Within PET-OMat-S (machine-learned potential), the (11-20) surface of LiGaTe2 (space group R3m) (6.5 Å film) is found to have a surface energy per unit area of 0.20 J/m^2.
the β-Co (111) surface (film 4.0 angstroms in thickness) was studied in GGA-PBEsol, where its average nearest-neighbor distance ⟨d$_{NN}$⟩ equals 2.362 Å, its film thickness t from the outermost nuclear positions equals 1.890 Å and its separation of the closest pair of atoms equals 2.362 Å.
Within r²SCAN, the (110) surface of C (space group Fd-3m) (6.3 Å film, hydrogen-capped) is found to have a centre-to-centre vertical distance between the film's highest and lowest atoms other than hydrogen of 4.989 Å and a minimum interatomic distance excluding H atoms of 1.522 Å.
Within GGA-PBE, Cd$_2$SSe (space group P-4m2) is found to have an average electron effective mass of 0.08 mₑ.
Within GGA-PBE, Ge$_2$Hf$_2$NiPt (space group P-4m2) (remark: doubtful: it includes the strain energy of another functional's geometry) is found to have an enthalpy of formation of -0.88 eV atom⁻¹.
Within DFT-LDA, the GeNi$_2$Si (010) surface (space group Pmc2$_1$) (film 16.9 angstroms in thickness) is found to have a theoretical electronic band gap of 0.00 eV.
A 2D form of GeO$_8$Pb$_3$Zn$_4$ was studied in AM05 (remark: doubtful), where its electron affinity (EA) equals 1.63 eV.
the zinc-blende GeSi (110) surface (space group F-43m) (11.9 Å thick hydrogen-passivated film) was studied in DFT-LDA, where its electron affinity (EA) equals 3.68 eV.
The point defect $\mathrm{Au_{Cu}}$ in CuF$_3$K (space group Pm-3m) (25% Au substitution) was studied in DFT-LDA, where its DOS within ~0.4 eV of E$_F$ equals 0.282 states/eV per atom.
the O$_4$TiW (100) surface (space group I-4m2) (film 3.9 angstroms in thickness) was studied in GGA-PBE, where its surface energy per unit area equals 0.70 J/m^2.
Within vdW-DF-C09, WMoSTe3 (space group Pmc21) (remark: doubtful: it includes the strain energy of another functional's geometry) is found to have an enthalpy of formation of -0.31 eV atom⁻¹.
Within GGA-PBEsol, the neutral point defect $\mathrm{Ta_{Mo}}$ (8-fold site) in Mo$_2$Ta$_3$W (space group Amm2) (periodic cell with 24 atoms) is found to have a DOS within ~0.4 eV of E$_F$ of 0.715 states/eV per atom.
Within GGA-PBE, the MgN$_2$Sn (11-20) surface (space group P-6m2) (film 5.6 angstroms in thickness) (remark: doubtful) is found to have an E$_{vac}$ − E$_F$ of 4.75 eV.
Within r²SCAN, GeIrMn$_2$ (space group F-43m) is found to have a DOS within ~0.2 eV of E$_F$ of 1.061 states/eV per atom, a mean Fermi speed of 2.677 10⁵ m/s, a DOS spin polarization near E$_F$ of -56.16 % and a maximum site-projected spin moment of 3.317 μB.
Within GGA-PBEsol, the point defect $\mathrm{Ge_{Al}}$ in cubic Laves phase Al$_2$Ca (substitution level 1/16) is found to have a DOS within ~0.4 eV of E$_F$ of 0.481 states/eV per atom.
the C$_4$Si$_3$Sn (11-20) surface (space group P3m1) (film 8.1 angstroms in thickness) was studied in GGA-PBE, where its surface energy per unit area equals 1.98 J/m^2.
SrMg2 (space group P63/mmc) was studied in DFT-LDA, where its lattice parameter along the a axis equals 6.341 Å and its c-axis lattice parameter equals 10.01 Å. As measured, it has a = 6.43, c = 10.47 Å (C14 (MgZn2 type)).
The neutral point defect $\mathrm{Se_{i}}$ in rock-salt BaSe (space group Fm-3m) (periodic cell with 32 atoms) was studied in GGA-PBEsol, where its theoretical maximum gap around the Fermi energy equals 1.607 eV and its theoretical HOMO-LUMO gap equals 1.607 eV. Measurements on undoped BaSe (Fm-3m) find a band gap of 3.58 eV.
Within GGA-PBEsol, the neutral point defect $\mathrm{V_{N}}$ (site 2 of 6) in Al$_3$Ga$_2$InN$_6$ (space group Cm) (36-atom cell, chemical potentials of the pure elements) is found to have an E$_f$ of 4.45 eV.
the B2 CsI (110) surface (film 15.9 angstroms in thickness) was studied in PET-OMat-S (machine-learned potential), where its surface energy per unit area equals 0.09 J/m^2.
Within revPBE, Al$_2$O$_4$Pb (space group Ama2) (remark: doubtful: it includes the strain energy of another functional's geometry) is found to have an enthalpy of formation of -2.38 eV atom⁻¹.
A neutral P vacancy (site 1 of 3) in Al5P3Sb2 (space group R3m) (40-atom cell, from the pure elements) was studied in GGA-PBE (remark: doubtful), where its E$_f$ equals 3.29 eV.
Within PET-OMAD-S (machine-learned potential), the Cd$_4$SSe$_3$ (010) surface (space group Cm) (film 4.3 angstroms in thickness) is found to have a surface energy per unit area of 0.29 J/m^2.
K$_2$S$_2$Se (space group Cmc2$_1$) was studied in GGA-PBEsol, where its mean nearest-neighbor distance d$_{NN}$(Se) equals 2.258 Å.
Co$_2$P (space group I4/mmm) (+1.5% biaxial strain in the (001) plane) was studied in r2SCAN+rVV10, where its DOS within ~0.4 eV of E$_F$ equals 0.535 states/eV per atom.
Within PBE0@PBE, Cl$_6$CsKSn (space group F-43m) is found to have a theoretical electronic band gap of 4.63 eV.
the orthorhombic NiSi (100) surface (space group Pnma) (film 5.1 angstroms in thickness) was studied in GGA-PBEsol, where its DOS within ~0.2 eV of E$_F$ equals 0.728 states/eV per atom.
BaSrCoNiO5 (space group Pmmm) was studied in GGA-PBE, where its average bond length from Ba to its 10 closest atoms equals 2.770 Å.
Within PBE+D3(BJ), a 2D form of In$_2$SSe (space group R3m) (layer count 1) (remark: doubtful) is found to have an electron affinity (EA) of 4.56 eV.
Within MACE-MPA-0 (machine-learned potential), a neutral N vacancy (next to 6 Zr) in HfZrN2 (space group P-3m1) (36-atom cell, from the pure elements) is found to have an E$_f$ of 2.90 eV.
Within rev-vdW-DF2, CoCu$_5$ (space group P-3m1) is found to have a DOS within ~0.4 eV of E$_F$ of 0.539 states/eV per atom, a DOS spin polarization near E$_F$ of -38.06 % and a maximum site-projected spin moment of 1.464 μB.
Within GGA-PBE, the neutral point defect $\mathrm{Al_{P}}$ (next to 4 Ga) in AlGa$_5$N$_4$P$_2$ (space group P3m1) (periodic cell with 36 atoms) is found to have a DOS within ~0.4 eV of E$_F$ of 0.104 states/eV per atom.